{"compound": "rhombohedral Ti₆Ni₇(101̄1) surface", "space_group": "R3̄m, no. 166", "system": "4.0 Å thick", "method": "r²SCAN+rVV10", "theoretical E_gap [eV]": 0.00}
{"compound": "FeAl3Si2", "space_group": "Pbcn", "system": "Ge substituting for Al (10-fold site), 1 in 12", "method": "DFT-HSE06", "remark": "doubtful", "near-Fermi-level density of states (DOS, window half-width ≈ 0.4 eV) [states/eV per atom]": 0.205}
{"compound": "trigonal CdGeTeO₆", "space_group": "P312, no. 149", "method": "DFT-r2SCAN", "lattice constant a [Å]": 5.050, "c [Å]": 4.876}
{"compound": "1T-PdS2", "space_group": "P-3m1", "expt.": "PdS2 (Pbca): volume 18.99 Å³/atom (diffraction)", "method": "rVV10", "atomic volume [Å^3/atom]": 18.3}
{"compound": "tetragonal AgLiCdSiS₄", "space_group": "I4̄, no. 82", "method": "mBJ", "E_onset (α = 10 μm⁻¹) [eV]": 4.116, "R(589 nm) [%]": 14.30, "589 nm refractive index": 2.216, "extinction coefficient κ (λ = 589 nm)": 0.000, "193 nm refractive index": 2.293, "extinction coefficient κ (λ = 193 nm)": 1.059}
{"compound": "monoclinic ordered Ag₂CdGeSe₀.₅S₀.₅Te₃", "space_group": "Pm, no. 6", "method": "DFT (LDA)", "remark": "doubtful: it includes the strain energy of another functional's geometry", "mixing energy relative to Ag₂CdGeSeTe₃ and Ag₂CdGeSTe₃ in the Ama2 structure [meV/atom]": -0.625}
{"compound": "triclinic Sr₂ZrTaO₆", "space_group": "P1̄, no. 2", "system": "neutral vacant oxygen site (VO) (site 1 of 3), 30-atom supercell, referenced to the pure elements", "method": "DFT-r2SCAN", "formation energy [eV]": 6.86}
{"compound": "orthorhombic Al₄CO₄", "space_group": "Cmc2₁, no. 36", "system": "chromium at the aluminum position (CrAl) (site 2 of 3), 1-in-24 replacement", "method": "DFT-PBEsol", "remark": "doubtful", "theoretical widest gap in the density of states around EF [eV]": 1.430}
{"compound": "cubic Zr₃Zn₂O(001) surface", "space_group": "P4₁32, no. 213", "system": "7.2 Å thick", "method": "DFT-r2SCAN", "mean NN distance [Å]": 2.308, "slab thickness between the outermost nuclei [Å]": 6.431, "minimum interatomic distance [Å]": 2.048}
{"compound": "hexagonal CePtIn", "space_group": "P6̄2m, no. 189", "system": "neutral indium-on-platinum antisite defect (InPt) (next to 6 Ce and 3 In), 27-atom supercell, referenced to the pure elements", "method": "DFT-PBEsol", "formation energy [eV]": 2.10}
{"compound": "orthorhombic Au₁₃Cu₃", "space_group": "Amm2, no. 38", "system": "neutral copper-on-gold antisite defect (CuAu) (site 1 of 7), supercell of 32 atoms, under gold-rich conditions", "method": "DFT-r2SCAN", "formation energy [eV]": -0.11}
{"compound": "monoclinic Au₂Ag₃In₂", "space_group": "C2/m, no. 12", "method": "WC", "near-Fermi-level density of states (DOS, window half-width ≈ 0.2 eV) [states/eV per atom]": 0.281}
{"compound": "Cs2LuAgCl6", "space_group": "Fm-3m", "system": "neutral Cl vacancy, 40-atom cell, from the pure elements", "method": "DFT-r2SCAN", "formation energy [eV]": 4.08}
{"compound": "rhombohedral ZrHgS₂(112̄0) surface", "space_group": "R3̄m, no. 166", "system": "7.2 Å thick", "method": "DFT-HSE06", "theoretical lowest direct band-gap energy E_dir [eV]": 1.293}
{"compound": "monoclinic Mg₃Cd₂HgTe₆", "space_group": "Cm, no. 8", "system": "neutral vacant tellurium site (VTe) (site 5 of 6), 36-atom supercell, referenced to the pure elements", "method": "AM05", "remark": "doubtful: it includes the strain energy of another functional's geometry", "formation energy [eV]": 2.24}
{"compound": "La2CrO6", "space_group": "C2/c", "system": "(001) surface, 12.0 Å film", "method": "BEEF-vdW", "EA [eV]": 3.49}